Simulation summary

At the r²SCAN level, Y2CuP2O (C2/m) shows a volume of 17.4 Å³ per atom.
At the r²SCAN level, AlSe8Zr4 (F-43m) shows a volume of 24.5 Å³ per atom.
According to r²SCAN, Ca3GaN3 (R3m) has a volume of 16.8 Å³ per atom.
According to r²SCAN, MnNb2 (I4/mmm) has a volume of 15.6 Å³ per atom.
At the r²SCAN+U level, Cu2F9K3Zn (C2) shows a volume of 13.2 Å³ per atom.
According to r²SCAN, Zn3Ga (P21/m) has a volume of 15.6 Å³ per atom.
According to r²SCAN+rVV10, C13H9BrN2 (P-1) has a volume of 10.8 Å³ per atom.
According to r²SCAN, MgN8Na4U3 (R-3m) has a volume of 14.1 Å³ per atom.
At the r²SCAN level, Cs2F6Te (P63mc) shows a volume of 21.4 Å³ per atom.
According to r²SCAN, CaIn4O8Sr (R3m) has a volume of 14.7 Å³ per atom.
At the r²SCAN level, Ca4S5Sn (I4/mmm) shows a volume of 23.5 Å³ per atom.
According to r²SCAN, Y2PdPt (P21/m) has a volume of 22.2 Å³ per atom.
At the r²SCAN+U+rVV10 level, Cr2MoO8 (Cmm2) shows a volume of 13.1 Å³ per atom.
According to r²SCAN+U, Cu2F9NiTl3 (P-3m1) has a volume of 13.7 Å³ per atom.
At the r²SCAN+rVV10 level, Sr5CaAs4 (Immm) shows a volume of 34.9 Å³ per atom.
According to r²SCAN+U, MnO4V (Cm) has a volume of 10.6 Å³ per atom.
According to r²SCAN, N6NbTaTh2 (P21/c) has a volume of 13.1 Å³ per atom.
According to r²SCAN, Ac4AgLiO8 (Cmmm) has a volume of 16.2 Å³ per atom.
At the r²SCAN level, K2Mo2O7 (P-1) shows a volume of 16.0 Å³ per atom. Experiment gives K2Mo2O7 (P-1) a volume of 15.79 Å³/atom (diffraction).
According to r²SCAN+rVV10, MnNb3Se8 (P-6m2) has a volume of 22.0 Å³ per atom.
According to r²SCAN, AgAu2Cd4 (R-3m) has a volume of 20.4 Å³ per atom.
At the r²SCAN level, Y2RuAuC (P4/mmm) shows a volume of 19.1 Å³ per atom.
At the r²SCAN level, GaPt9V2 (P4/mmm) shows a volume of 14.8 Å³ per atom.
At the r²SCAN level, AuO8RbS2 (C2/m) shows a volume of 14.5 Å³ per atom. In experiments on AuO8RbS2 (P-1), the volume is 14.54 Å³/atom (diffraction).
At the r²SCAN level, As2K3NbO9 (Pnma) shows a volume of 16.1 Å³ per atom. In the lab, As2K3NbO9 (Pnma) shows a volume of 15.96 Å³/atom (diffraction).
According to r²SCAN+U, AlCe2O6V (P21/c) has a volume of 11.4 Å³ per atom.
At the r²SCAN+rVV10 level, AgCl5K2Pb (Cmc21) shows a volume of 27.4 Å³ per atom.
According to r²SCAN, Ba2InPd6Zn (R-3) has a volume of 22.2 Å³ per atom.
According to r²SCAN, Hf2ZnSb3 (P-4m2) has a volume of 22.1 Å³ per atom.
At the r²SCAN+rVV10 level, CuGa2ISe3 (Cm) shows a volume of 24.9 Å³ per atom.
According to r²SCAN, NaAcTiO4 (P4/nmm) has a volume of 13.8 Å³ per atom.
At the r²SCAN level, AuPtRhTi (I-4m2) shows a volume of 15.3 Å³ per atom.